Calculated properties

Formula	Symmetry	System	Functional	Result	experiment
Co2HfAl	No. 225	-	r²SCAN	rigidity modulus 108 GPa; elastic modulus (E) 265 GPa	-
TiMoC2	No. 166	-	r²SCAN	D_calc 6.85 g/cm3; formation energy with respect to competing phases 109 meV/atom; atomization energy per atom 6.91 eV/atom; DOS(EF) 0.31 per eV per atom	-
FeCo3Ge	No. 166	-	r²SCAN	formation enthalpy -0.13 eV/atom	-
Sr3GeO	No. 62	(1 2 1) slab	r2SCAN+rVV10	specific surface energy 0.80 J/m²	-
C18S2F10	No. 2	(-1 1 1) slab	r2SCAN+D4	specific surface energy 0.10 J/m²	-
Li2PbGeS4	No. 121	-	r²SCAN	D_calc 4.18 g/cm3; formation energy with respect to competing phases -14 meV/atom; atomization energy per atom 3.66 eV/atom	density 4.244 g/cm³ (tetragonal, 173 K, calculated from X-ray cell)
antifluorite sodium oxide	-	nonmagnetic calculation	r2SCAN+U	volume per atom 13.8 Å³ per atom	Na2O (Fm-3m): volume 14.25 Å³/atom (diffraction)
Sr2Zn3As2O2	No. 139	-	r²SCAN	bulk modulus B0 75 GPa	-